{"compound": "Ba12PdAu6", "space_group": "R-3, No. 148", "method": "DFT-r2SCAN", "states at Fermi level with spin-orbit coupling [per eV per atom]": 0.83}
{"compound": "Na4Au2BiP", "space_group": "Amm2, No. 38", "method": "r2SCAN with spin–orbit coupling", "r2SCAN gap with the coupling [eV]": 0.32}
{"compound": "Ni9CuSn2", "space_group": "P4/mmm, No. 123", "method": "DFT-r2SCAN", "magnetisation [T]": 0.23, "spin polarisation at Fermi level [%]": -69}
{"compound": "Bi2In2Se5", "space_group": "P-3m1, No. 164", "method": "r2SCAN+rVV10", "states at the Fermi level [per eV per atom]": 0.16}
{"compound": "In2Se3", "space_group": "R-3c, No. 167", "experiment": "In2Se3 (beta' (monoclinic, layered), C2/m): bulk modulus = 41.7 GPa (powder, synchrotron XRD in diamond anvil cell); In2Se3 (phase not stated): density = 5.67 g/cm³ (300 K)", "method": "r2SCAN+rVV10", "shear modulus [GPa]": 19.9, "Young's modulus [GPa]": 54.4, "Poisson ratio": 0.37, "density [g/cm³]": 6.08, "hydrostatic bulk modulus [GPa]": 68.8, "universal anisotropy index": 0.39}
{"compound": "Cs3PuSb2Te6", "space_group": "C2/m, No. 12", "method": "r2SCAN+rVV10", "mean Bader charge (Cs) [e]": 0.75, "mean Bader charge (Pu) [e]": 1.61, "mean Bader charge (Sb) [e]": 0.74, "mean Bader charge (Te) [e]": -0.89}
{"compound": "RhPd5Pt4", "space_group": "C2/m, No. 12", "method": "DFT-r2SCAN", "mean Bader basin volume (Rh) [Å³]": 13.9, "mean Bader basin volume (Pd) [Å³]": 14.4, "mean Bader basin volume (Pt) [Å³]": 16.1}
{"compound": "C6H16In2N2Se5", "space_group": "C2/c, No. 15", "method": "r2SCAN+rVV10", "hole mass (at 5° from [101]) [m_e]": 4.8, "hole mass (along [10−1]) [m_e]": 7.0, "hole mass (along b) [m_e]": 16}